TiAl2 (space group Cmcm), neutral Al vacancy (next to 8 Al and 4 Ti), calculated in a cell of 36 atoms
functional: PBEsol
mean outward shift of the defect site's first shell of neighbours: -0.016 Å
largest shift of a host atom: 0.084 Å

GaAlSb2(11-20) surface (space group R3m), 8.8-Å-thick slab
functional: HSE06
electron affinity: 3.77 eV

Al2Cu(100) surface (space group C2/m), 20.1-Å-thick slab
functional: PBEsol+D3
work function: 4.27 eV

Ti2MnCo (space group Fm-3m), neutral Ti-on-Mn antisite, 32-atom cell
functional: PBEsol
density of states within about 0.4 eV of the Fermi level: 0.684 states/eV per atom

ilmenite CoTiO3
functional: PET-OMat-S (machine-learned potential)
volume: 10.5 Å³ per atom
measured: volume = 10.31 Å³/atom (diffraction)

MgO, Zn-for-Mg substitution, 1 out of 16
functional: r2SCAN
substitution energy: 2.95 eV

NbSn2S4Se2 (space group Cm), ultrathin sheet, 1 monolayer
functional: LDA
remark: doubtful: it includes the strain energy of another functional's geometry
formation energy: -0.60 eV per atom

W3S5Se (space group Cm), sheet, 1 layer
functional: PBE+D3(BJ)
cleavage energy: 0.55 J/m²

zinc-blende GaSb (space group F-43m), (110) surface, 4.4 Å film
functional: PBE
ionization potential: 4.82 eV
measured: ionisation energy = 4.76 eV (single crystal, (110) face, photoelectric threshold)

In2AlP3 (space group Cc), (010) surface, 12.2 Å film
functional: PBEsol
surface energy: 0.83 J/m²

Ni2GeSi(010) surface (space group P2_1/m), 6.9-Å-thick slab
functional: PET-OMat-S (machine-learned potential)
surface energy: 1.50 J/m²

InGaSeTe (space group P3m1)
functional: SevenNet-0+D3(BJ) (machine-learned potential)
lowest optical phonon at the zone centre (negative if imaginary): 13.16 cm⁻¹

SnSiGe2 (space group Pmn21), (100) surface, 6.2 Å film, hydrogen-capped
functional: r2SCAN
electron affinity: 3.18 eV

alpha-cristobalite SiO2(100) surface (space group P4_32_12), 12.6-Å-thick slab
functional: HSE06@PBE
computed band gap: 4.39 eV
measured: bulk SiO2 (amorphous, fused silica): band gap = 9.0 eV (298 K)

GaAl4As5(100) surface (space group Imm2), 6.1-Å-thick slab
functional: RPBE
computed band gap: 0.36 eV

WTiSi2 (space group Imm2)
functional: PBEsol
density of states within about 0.4 eV of the Fermi level: 0.440 states/eV per atom

rutile TiO2(110) surface (space group P4_2/mnm), 16.1-Å-thick slab
functional: LDA
computed smallest direct gap: 1.629 eV
measured: bulk TiO2 (rutile, P42/mnm): smallest direct gap = 3.2 eV

IrCo3(110) surface (space group Cmc2_1), 13.1-Å-thick slab
functional: PBE
surface energy: 2.67 J/m²

NaAlSi (space group P4/nmm), (100) surface, 8.2 Å film
functional: PBEsol
ionization potential: 3.32 eV

C40 NbSi2(0001) surface (space group P6_422), 4.4-Å-thick slab
functional: r2SCAN
density of states within about 0.2 eV of the Fermi level: 0.502 states/eV per atom

HfSTe (space group P3m1), Sb substituting for Te, 1 in 9
functional: optB88-vdW
density of states within about 0.4 eV of the Fermi level: 0.248 states/eV per atom

ScBC (space group P6_3/mmc), neutral B vacancy, calculated in a cell of 24 atoms
functional: LDA
density of states within about 0.4 eV of the Fermi level: 0.232 states/eV per atom

Bi4S4ICl3 (space group Pm)
functional: r²SCAN+D3(BJ)
density: 6.087 g/cm³
mean distance to the nearest neighbour: 2.727 Å
lattice constant a: 8.190 Å
lattice constant b: 4.038 Å
lattice constant c: 9.879 Å
β of the conventional cell: 91.09 °

NiAs-type ZrTe, Cl-for-Te substitution, 1 out of 18
functional: PBE
density of states within about 0.4 eV of the Fermi level: 0.493 states/eV per atom

AgCuIn4 (space group I422)
functional: PBE
density of states within about 0.2 eV of the Fermi level: 0.412 states/eV per atom

GaAl(100) surface (space group Aem2), 9.1-Å-thick slab
functional: PBE
work function: 4.13 eV

AlGa3P4 (space group P-43m)
functional: PBEsol
volume: 20.2 Å³ per atom

Sc3Sb5Te12, ultrathin sheet
functional: HSEsol
computed band gap: 1.07 eV

TiMoN2(11-20) surface (space group P-6m2), 4.3-Å-thick slab
functional: PBEsol
mean distance to the nearest neighbour: 2.026 Å
distance between the film's outermost nuclei: 2.677 Å
shortest distance between two atoms: 1.983 Å

Mo4S3Se4Te (space group P3m1), neutral Mo vacancy (site 2 of 4), 48-atom cell
functional: PBE+D3(BJ)
remark: doubtful: the moment doesn't fit the electron count, so bands are partly filled on this k-mesh
net spin moment of the cell: 0.560 μB
largest spin moment on one atom: 0.081 μB

Ta2W2Mo3 (space group C2/m), (110) surface, 8.7 Å film
functional: PBEsol
computed band gap: 0.00 eV

B4P3N (space group P6_3mc)
functional: PBEsol
formation energy: -0.39 eV per atom